Simulation summary

η-carbide-type Cu2OTi4 by r²SCAN -> heat of formation -0.97 eV atom⁻¹
BeP2Zn2 (P42/nmc, tetragonal) by r²SCAN -> heat of formation -0.26 eV atom⁻¹
ZrNb2AlC2 (P63/mmc) by r²SCAN -> heat of formation -0.74 eV atom⁻¹
Ta5B6 (Cmmm) by r²SCAN -> heat of formation -0.83 eV atom⁻¹
Ca4O12PbTi3 (P21, monoclinic) by r²SCAN -> heat of formation -3.05 eV atom⁻¹
Cd2F2Te (P-3m1, trigonal) by r2SCAN+rVV10 -> heat of formation -1.61 eV atom⁻¹
AlMgNaS4Zn (I-4, tetragonal) by r²SCAN -> heat of formation -1.32 eV atom⁻¹
IrPtBe4 (F222) by r²SCAN -> heat of formation -0.61 eV atom⁻¹
CdGeIn2N4 (I-42m, tetragonal) by r²SCAN -> heat of formation -0.09 eV atom⁻¹
CuAl2SiBS7 (P31) by r²SCAN -> heat of formation -0.79 eV atom⁻¹
NbN (P-6m2) by r²SCAN -> heat of formation -1.33 eV atom⁻¹; vs lab value: NbN (phase not stated): formation enthalpy -56.2 kcal/mol (298 K)
C2DyRu4ScSi2 (Amm2, orthorhombic) by r²SCAN -> heat of formation -0.65 eV atom⁻¹
C3NaY (Pmmn, orthorhombic) by r²SCAN -> heat of formation -0.10 eV atom⁻¹
AlO2Pd (R-3m, rhombohedral) by r²SCAN -> heat of formation -2.23 eV atom⁻¹
Hf2FeCoSb2 (P-4m2) by r²SCAN -> heat of formation -0.51 eV atom⁻¹
Hf5TiZr3 (P63/mcm, hexagonal) by r²SCAN -> heat of formation 0.04 eV atom⁻¹
Bi2Ca4O9 (R-3c, rhombohedral) by r²SCAN -> heat of formation -2.19 eV atom⁻¹
O12Tl3W4 (Im-3m, cubic) by r²SCAN -> heat of formation -1.87 eV atom⁻¹
Sc3P (Pnma) by r²SCAN -> heat of formation -0.89 eV atom⁻¹
O2Si (I-42d, tetragonal) by r²SCAN -> heat of formation -3.02 eV atom⁻¹; vs lab value: O2Si (cristobalite): formation enthalpy -909.5 kJ/mol (298 K)
N2Si (Pa-3, cubic) by r²SCAN -> heat of formation -0.63 eV atom⁻¹
BiLaO12Ta2Y2 (C2/c, monoclinic) by r²SCAN -> heat of formation -3.07 eV atom⁻¹
O6TeW (R-3, rhombohedral) by r2SCAN+rVV10 -> heat of formation -1.65 eV atom⁻¹
NiPTa4 (Cccm, orthorhombic) by r²SCAN -> heat of formation -0.63 eV atom⁻¹
B2 CoTi (Pm-3m, cubic) by r²SCAN -> heat of formation -0.41 eV atom⁻¹; vs lab value: formation enthalpy -82.6 kJ/mol (298 K, direct synthesis calorimetry)
Sr2InSbO6 (P21/c) by r²SCAN -> heat of formation -2.42 eV atom⁻¹
HfVCr (Imma) by r²SCAN -> heat of formation 0.03 eV atom⁻¹
TaRe (Pm-3m) by r²SCAN -> heat of formation -0.51 eV atom⁻¹
Os3ScTiZr (P4mm, tetragonal) by r²SCAN -> heat of formation -0.61 eV atom⁻¹
CTi2 (R-3m, rhombohedral) by r²SCAN -> heat of formation -0.73 eV atom⁻¹
ErRuIr (Imma) by r²SCAN -> heat of formation -0.66 eV atom⁻¹
Cd2In3O12Sn3 (R3, rhombohedral), spin polarization neglected by r²SCAN -> heat of formation -1.68 eV atom⁻¹